With r²SCAN, we obtain for Sn3 Th1 (Pm-3m) (same cell size and shape as ThRh3) a frequency of the lowest Γ-point optical mode (negative values denote imaginary frequencies) of 159.4 cm-1.
Calculations on Mg2In2O5 (C2/m) with PBE yield a cell volume per atom of 12.3 A^3/atom.
With r²SCAN, we obtain for ordered Ge0.5Si0.5O2 (Fmmm) (P = 16 GPa) an electron effective mass m* of 0.61 m0.
Calculations on Mo1 S3 Te1 W1 (P3m1) (-1.5% equibiaxial strain in (0001)) with PET-OMat-S+D3(BJ) (machine-learned potential) yield a frequency of the lowest Γ-point optical mode (negative values denote imaginary frequencies) of 28.41 cm-1.
Calculations on HfZrTi2O8 (C222) (+4.5% biaxial strain in the (001) plane) with PBE yield a unit-cell edge length a of 5.786 Å, a lattice parameter b of 10.66 Å, a c of 5.248 Å, a ρ_calc of 5.061 g/cm3, an avg. NN distance rNN of 2.023 Å and a shortest bond length from Ti to its first coordination sphere of 2.004 Å.
Calculations on ordered Zn0.5Cd0.5Te (P-4m2) with PBE yield a frequency of the lowest Γ-point optical mode (negative values denote imaginary frequencies) of 45.90 cm-1.
With PBE, we obtain for Pb2HfSnO6 (I4mm) a reciprocal of the direction-averaged inverse hole effective mass of 0.686 m0.
With rSCAN, we obtain for Al3 As7 Ga3 In1 (Cm) (remark: doubtful: it includes the strain energy of another functional's geometry) a ΔEf of -0.52 eV atom⁻¹.
With HSE06@PBE, we obtain for Al2 Ga2 S1 Se3 (P3m1) (P = 3 GPa) a calculated band-gap energy of 1.41 eV.
With PBEsol, we obtain for RuPdSi4 (R-3m) a ρ_calc of 5.799 g/cm3, an avg. NN distance rNN of 2.432 Å, a unit-cell edge length a of 4.008 Å, a c of 19.75 Å and a mean distance between the palladium site and the 8 closest atoms of 2.486 Å.
With EAM (force field), we obtain for CoAl (cobalt aluminide) (P2_13) a cell volume per atom of 14.0 A^3/atom.
With RPBE, we obtain for SrTiO3 (strontium titanate) (P4mm) a calculated lowest direct bandgap of 2.279 eV. As measured, SrTiO3 (Pm-3m) has a smallest direct gap of 3.85 eV (spectroscopic ellipsometry at room temperature).
Calculations on Mn1 Ni9 Pd1 Pt1 (P4mm) with MACE-MPA-0 (machine-learned potential) yield a shear modulus (VRH average) of 90.83 GPa, an isotropic Young's modulus in the Voigt–Reuss–Hill (VRH) scheme of 235.8 GPa, a stiffness matrix element C11 of 274.6 GPa, a stiffness matrix element C12 of 157.2 GPa, a stiffness matrix element C13 of 155.6 GPa and a stiffness matrix element C33 of 264.9 GPa.
With MACE-MPA-0 (machine-learned potential), we obtain for Al4 Co1 Ni2 Pt1 (P4/mmm) a frequency of the lowest Γ-point optical mode (negative values denote imaginary frequencies) of 66.26 cm-1.
With GFN1-xTB (tight binding), we obtain for Al1 Ga3 In1 P5 (R3m) a cell volume per atom of 22.8 A^3/atom.
With PBEsol, we obtain for C3 N3 Nb4 V2 (P3m1) (+3% equibiaxial strain in (11-20)) a unit-cell edge length a of 3.117 Å, a c of 15.35 Å, a ρ_calc of 7.291 g/cm3, an avg. NN distance rNN of 2.123 Å, a shortest bond length from C to its first coordination sphere of 2.013 Å and a maximum distance from C to its first-shell neighbors of 2.300 Å.
Calculations on C1 N4 Nb5 (R-3m) (P = 10 GPa) with r²SCAN yield a cell volume per atom of 10.5 A^3/atom.
With PET-OMat-S (machine-learned potential), we obtain for C2 Ge4 Si5 Sn1 (Cm) a ΔEf of 0.23 eV atom⁻¹.
Calculations on Mo1 O9 W2 (Cmmm) (+2% (001) biaxial strain, out-of-plane dimension fixed) with PBE yield an average in-plane stress (tensile positive) of 8.127 GPa.
Calculations on O6 Pb1 Sr1 Ti2 (P4/mmm) with PET-OMAD-S (machine-learned potential) yield a cell volume per atom of 11.9 A^3/atom.
Calculations on Bi1 S6 Sb3 (R3m) with LDA yield a stiffness matrix element C44 of 35.72 GPa.
With r²SCAN, we obtain for TiGeSiO6 (P2) (-3% uniaxial strain along [010], other dimensions held) (remark: doubtful) an electron effective mass m* of 3.50 m0.
Calculations on GaAlN2 (P3m1) (+2% biaxial strain in the (11-20) plane, other dimensions held) with GW (G0W0@PBE) yield a calculated band-gap energy of 3.84 eV.
Calculations on Mo1 O6 Re1 (P4/nmm) with PBE yield a bulk modulus B0 of 169 GPa.
With PBE, we obtain for Al1 B1 N2 (P3m1) (remark: doubtful: it includes the strain energy of another functional's geometry) a ΔEf of -0.93 eV atom⁻¹.
Calculations on corundum-type titanium(III) oxide with WC (remark: doubtful) yield an average DOS within approximately ±0.2 eV of the Fermi level of 0.409 states/eV per atom.
Calculations on ordered W0.5Mo0.5Se2 (P-6m2) (+2.4% (0001) biaxial strain, out-of-plane dimension fixed) with PBE+D3(BJ) yield an avg. NN distance rNN of 2.549 Å, a shortest bond length from Se to its first coordination sphere of 2.546 Å and a maximum distance from Se to its first-shell neighbors of 2.552 Å.
Calculations on CsCl-type cobalt monosilicide (Pm-3m) with r²SCAN (remark: doubtful) yield a net spin moment of 0.46 μB per atom.
With RPBE, we obtain for H7 Re1 Sr3 (P6_3/mmc) a calculated band-gap energy of 1.01 eV.
Calculations on ordered Ga0.5Al0.5P (P3m1) with PBEsol yield a shear modulus (VRH average) of 47.89 GPa, an isotropic Young's modulus in the Voigt–Reuss–Hill (VRH) scheme of 121.3 GPa, a stiffness matrix element C11 of 157.5 GPa, a stiffness matrix element C12 of 58.45 GPa and a stiffness matrix element C13 of 41.66 GPa.
Calculations on Sb2 Se2 Sn1 Te2 (R3m) (uniaxially strained by +3% along [1-100]) with rev-vdW-DF2 yield a c of 39.69 Å, a ρ_calc of 6.128 g/cm3, an avg. NN distance rNN of 2.936 Å, a shortest bond length from Se to its first coordination sphere of 2.839 Å, a maximum distance from Se to its first-shell neighbors of 3.250 Å and a mean lateral strain ε_lat of -0.987 %.
With PET-OMAD-S+D3(BJ) (machine-learned potential), we obtain for Bi1 Li6 Sb1 (R-3m) a cell volume per atom of 16.2 A^3/atom.